DFT results

1. zinc-blende ZnSe (F-43m): PBEsol+U polycrystalline shear modulus in the Voigt-Reuss-Hill approximation 30.39 GPa, modulus of elasticity (Hill average) 79.04 GPa, elastic stiffness coefficient c$_{11}$ 91.26 GPa, elastic stiffness coefficient c$_{12}$ 53.48 GPa, elastic stiffness coefficient c$_{44}$ 41.79 GPa; vs measured: shear modulus = 29.1 GPa, Young's modulus = 70.9 GPa, C11 = 80.96 GPa (cubic, single crystal, 298 K), C12 = 49 GPa (sphalerite, single crystal), C44 = 39.2 GPa (zinc blende)
2. LiPSe$_{2}$ (C2/m): WC polycrystalline shear modulus in the Voigt-Reuss-Hill approximation 19.38 GPa, modulus of elasticity (Hill average) 46.93 GPa, relative energy E$_{rel}$ (reference: Cc structure) 18.99 meV per atom, Poisson's ratio (Voigt–Reuss–Hill average) 0.211, v$_{L}$ (polycrystal) 3.629 km s⁻¹, transverse elastic wave velocity in the polycrystal 2.197 km s⁻¹
3. Sc$_{2}$OSeTe (P1): MACE-MPA-0 (machine-learned potential) polycrystalline shear modulus in the Voigt-Reuss-Hill approximation 22.72 GPa, modulus of elasticity (Hill average) 58.51 GPa, highest Γ-point phonon frequency of the simulation cell 417.5 cm-1, energy difference ΔE with respect to the R3m ordered configuration 13.50 meV per atom, Poisson's ratio (Voigt–Reuss–Hill average) 0.288, v$_{L}$ (polycrystal) 3.847 km s⁻¹
4. Ti2Nb3ZrN6 (P3m1): SevenNet-l3i5 (machine-learned potential) polycrystalline shear modulus in the Voigt-Reuss-Hill approximation 96.79 GPa, modulus of elasticity (Hill average) 259.6 GPa, elastic stiffness coefficient c$_{11}$ 391.5 GPa, elastic stiffness coefficient c$_{12}$ 191.8 GPa, elastic stiffness coefficient c$_{13}$ 228.3 GPa, elastic stiffness coefficient c$_{33}$ 374.5 GPa
5. Hf$_{2}$Zr$_{2}$TiN$_{5}$ (R$\bar{3}$m): PET-OMat-S (machine-learned potential) polycrystalline shear modulus in the Voigt-Reuss-Hill approximation 142.4 GPa, modulus of elasticity (Hill average) 357.3 GPa, elastic stiffness coefficient c$_{11}$ 419.8 GPa, elastic stiffness coefficient c$_{12}$ 142.8 GPa, elastic stiffness coefficient c$_{13}$ 163.8 GPa, elastic stiffness coefficient c$_{33}$ 401.2 GPa
6. RuCoAl2 (P4/mmm): SevenNet-l3i5 (machine-learned potential) polycrystalline shear modulus in the Voigt-Reuss-Hill approximation 82.26 GPa, modulus of elasticity (Hill average) 216.3 GPa, elastic stiffness coefficient c$_{11}$ 318.5 GPa, elastic stiffness coefficient c$_{12}$ 132.0 GPa, elastic stiffness coefficient c$_{13}$ 140.4 GPa, elastic stiffness coefficient c$_{33}$ 287.9 GPa
7. MgIn$_{2}$SbP (P6$_{3}$mc): MACE-MPA-0 (machine-learned potential) polycrystalline shear modulus in the Voigt-Reuss-Hill approximation 14.58 GPa, modulus of elasticity (Hill average) 39.40 GPa, elastic stiffness coefficient c$_{11}$ 60.64 GPa, elastic stiffness coefficient c$_{12}$ 30.03 GPa, elastic stiffness coefficient c$_{13}$ 37.02 GPa, elastic stiffness coefficient c$_{33}$ 73.03 GPa
8. YScN$_{2}$ (P$\bar{3}$m1): PET-OMat-S (machine-learned potential) polycrystalline shear modulus in the Voigt-Reuss-Hill approximation 128.5 GPa, modulus of elasticity (Hill average) 308.3 GPa, elastic stiffness coefficient c$_{11}$ 342.6 GPa, elastic stiffness coefficient c$_{12}$ 92.44 GPa, elastic stiffness coefficient c$_{13}$ 77.17 GPa, elastic stiffness coefficient c$_{33}$ 359.1 GPa
9. Al4PAs3 (P3m1): GFN1-xTB (tight binding) polycrystalline shear modulus in the Voigt-Reuss-Hill approximation 30.08 GPa, modulus of elasticity (Hill average) 78.64 GPa, elastic stiffness coefficient c$_{11}$ 111.7 GPa, elastic stiffness coefficient c$_{12}$ 53.05 GPa, elastic stiffness coefficient c$_{13}$ 36.49 GPa, elastic stiffness coefficient c$_{33}$ 136.5 GPa
10. Mg6S2SeTe3 (Cm): SevenNet-0 (machine-learned potential) polycrystalline shear modulus in the Voigt-Reuss-Hill approximation 14.20 GPa, modulus of elasticity (Hill average) 38.09 GPa
11. WCo2Al (P4/mmm): MACE-MPA-0 (machine-learned potential) polycrystalline shear modulus in the Voigt-Reuss-Hill approximation 124.1 GPa, modulus of elasticity (Hill average) 321.4 GPa, elastic stiffness coefficient c$_{11}$ 400.6 GPa, elastic stiffness coefficient c$_{12}$ 169.2 GPa, elastic stiffness coefficient c$_{13}$ 202.5 GPa, elastic stiffness coefficient c$_{33}$ 396.1 GPa
12. 2H-aluminium phosphide: DFT-PBE polycrystalline shear modulus in the Voigt-Reuss-Hill approximation 46.82 GPa, modulus of elasticity (Hill average) 118.0 GPa, elastic stiffness coefficient c$_{11}$ 150.9 GPa, elastic stiffness coefficient c$_{12}$ 54.71 GPa, elastic stiffness coefficient c$_{13}$ 39.36 GPa
13. SnPb3 (P-4m2): PET-MAD-S 1.6 (machine-learned potential) polycrystalline shear modulus in the Voigt-Reuss-Hill approximation 12.49 GPa, modulus of elasticity (Hill average) 33.39 GPa, elastic stiffness coefficient c$_{11}$ 54.93 GPa, elastic stiffness coefficient c$_{12}$ 19.76 GPa, elastic stiffness coefficient c$_{13}$ 28.61 GPa, elastic stiffness coefficient c$_{33}$ 43.50 GPa
14. Zn$_{2}$Hg$_{2}$SeTe$_{3}$ (Pmm2): SevenNet-0 (machine-learned potential) polycrystalline shear modulus in the Voigt-Reuss-Hill approximation 12.02 GPa, modulus of elasticity (Hill average) 32.82 GPa
15. TiPt2PdSi4 (Pm): PET-OMat-S (machine-learned potential) polycrystalline shear modulus in the Voigt-Reuss-Hill approximation 49.59 GPa, modulus of elasticity (Hill average) 133.7 GPa, Poisson's ratio (Voigt–Reuss–Hill average) 0.348, v$_{L}$ (polycrystal) 4.899 km s⁻¹, transverse elastic wave velocity in the polycrystal 2.364 km s⁻¹, elastic Debye temperature θ$_{D}$ 318.2 K
16. Ag$_{5}$InPO$_{6}$ (P312): MACE-MPA-0 (machine-learned potential) polycrystalline shear modulus in the Voigt-Reuss-Hill approximation 37.88 GPa, modulus of elasticity (Hill average) 103.6 GPa, elastic stiffness coefficient c$_{11}$ 200.1 GPa, elastic stiffness coefficient c$_{12}$ 101.6 GPa, elastic stiffness coefficient c$_{13}$ 88.07 GPa, elastic stiffness coefficient c$_{33}$ 220.3 GPa
17. HfZrGe2O8 (C222): CHGNet 0.3.0 (machine-learned potential) polycrystalline shear modulus in the Voigt-Reuss-Hill approximation 41.29 GPa, modulus of elasticity (Hill average) 114.4 GPa, Poisson's ratio (Voigt–Reuss–Hill average) 0.385, v$_{L}$ (polycrystal) 6.136 km s⁻¹, transverse elastic wave velocity in the polycrystal 2.650 km s⁻¹, elastic Debye temperature θ$_{D}$ 381.2 K
18. Cd3S2Te (I-4m2): WC polycrystalline shear modulus in the Voigt-Reuss-Hill approximation 14.28 GPa, modulus of elasticity (Hill average) 39.40 GPa, elastic stiffness coefficient c$_{11}$ 83.11 GPa, elastic stiffness coefficient c$_{12}$ 35.45 GPa, elastic stiffness coefficient c$_{13}$ 48.53 GPa
19. indium monosulfide (Fm$\bar{3}$m): PET-MAD-S 1.6 (machine-learned potential) polycrystalline shear modulus in the Voigt-Reuss-Hill approximation 24.60 GPa, modulus of elasticity (Hill average) 64.00 GPa, elastic stiffness coefficient c$_{11}$ 96.98 GPa, elastic stiffness coefficient c$_{12}$ 31.81 GPa, elastic stiffness coefficient c$_{44}$ 20.36 GPa, Poisson's ratio (Voigt–Reuss–Hill average) 0.301
20. SnSiC$_{2}$ (P6$_{3}$mc): DFT-PBE polycrystalline shear modulus in the Voigt-Reuss-Hill approximation 115.5 GPa, modulus of elasticity (Hill average) 278.7 GPa, elastic stiffness coefficient c$_{11}$ 319.2 GPa, elastic stiffness coefficient c$_{12}$ 86.56 GPa, elastic stiffness coefficient c$_{13}$ 56.21 GPa
21. InAlO3 (R3c): MACE-MPA-0+D3(BJ) (machine-learned potential) polycrystalline shear modulus in the Voigt-Reuss-Hill approximation 95.71 GPa, modulus of elasticity (Hill average) 242.5 GPa, elastic stiffness coefficient c$_{11}$ 360.5 GPa, elastic stiffness coefficient c$_{12}$ 156.6 GPa, elastic stiffness coefficient c$_{13}$ 90.44 GPa, elastic stiffness coefficient c$_{33}$ 228.7 GPa
22. fcc cobalt: CHGNet 0.3.0 (machine-learned potential) polycrystalline shear modulus in the Voigt-Reuss-Hill approximation 45.80 GPa, modulus of elasticity (Hill average) 122.0 GPa, elastic stiffness coefficient c$_{11}$ 146.2 GPa, elastic stiffness coefficient c$_{12}$ 108.3 GPa, elastic stiffness coefficient c$_{44}$ 81.54 GPa, Poisson's ratio (Voigt–Reuss–Hill average) 0.332; vs measured: Young's modulus = 199.7 GPa (β (fcc), 298 K), C11 = 225 GPa (298 K), C12 = 160 GPa (298 K), C44 = 92 GPa (298 K), Poisson's ratio = 0.337 (β (fcc), 298 K); Co (P63/mmc): shear modulus = 80 GPa (298 K)
23. GaScSi$_{2}$O$_{7}$ (C2): DFT-PBE polycrystalline shear modulus in the Voigt-Reuss-Hill approximation 68.67 GPa, modulus of elasticity (Hill average) 180.3 GPa, Poisson's ratio (Voigt–Reuss–Hill average) 0.313, v$_{L}$ (polycrystal) 8.123 km s⁻¹, transverse elastic wave velocity in the polycrystal 4.240 km s⁻¹
24. Cd2Sn4S3Se3 (P2/m): MACE-MPA-0 (machine-learned potential) polycrystalline shear modulus in the Voigt-Reuss-Hill approximation 18.25 GPa, modulus of elasticity (Hill average) 49.24 GPa, Poisson's ratio (Voigt–Reuss–Hill average) 0.349, v$_{L}$ (polycrystal) 3.721 km s⁻¹, transverse elastic wave velocity in the polycrystal 1.791 km s⁻¹, elastic Debye temperature θ$_{D}$ 204.7 K